{"compound": "ordered As2Se0.5S2.5", "system": "free-standing 2D crystal", "method": "HSE06@PBE", "electron affinity [eV]": 3.4}
{"compound": "ordered In0.5Al0.5As", "space_group": "R3m, #160", "system": "neutral Al antisite on the As site (next to 1 Al and 3 In), 32-atom simulation cell", "method": "DFT (PBEsol)", "remark": "doubtful", "total spin moment m_s of the cell [Bohr magnetons]": 0.133, "largest single-site spin moment (m_max) [Bohr magnetons]": 0.011}
{"compound": "Li3SbS3", "space_group": "R-3, #148", "system": "neutral H interstitial, 28-atom simulation cell", "method": "r2SCAN+D4", "calculated widest band gap in the vicinity of the Fermi level [eV]": 1.072, "calculated HOMO-LUMO energy gap ΔE_HL [eV]": 0.651}
{"compound": "β-Zn2P2O7", "method": "MACE-MPA-0+D3(BJ) (machine-learned potential)", "volume [Å3/atom]": 11, "observed": "Zn2P2O7 (C2/c): volume = 10.96 Å³/atom (diffraction)"}
{"compound": "wurtzite InN", "space_group": "P6_3mc, #186", "system": "C incorporated on the N sublattice, with 5.56% carbon", "method": "DFT (PBE)", "remark": "doubtful: the moment doesn't fit the electron count, so bands are partly filled on this k-mesh", "total spin moment m_s of the cell [Bohr magnetons]": 0.799, "largest single-site spin moment (m_max) [Bohr magnetons]": 0.186}
{"compound": "CuPt-type PtAg", "method": "DFT (PBEsol)", "D(E) averaged from about 0.4 eV below to about 0.4 eV above E_F [states/eV per atom]": 0.439}
{"compound": "RhPd2", "space_group": "P-3m1, #164", "system": "(0001) surface, slab thickness = 13.5 Å", "method": "DFT (PBEsol)", "D(E) averaged from about 0.2 eV below to about 0.2 eV above E_F [states/eV per atom]": 2.007}
{"compound": "HfTiZr2O8", "space_group": "P1", "method": "DFT (PBE)", "calculated energy gap [eV]": 3.2}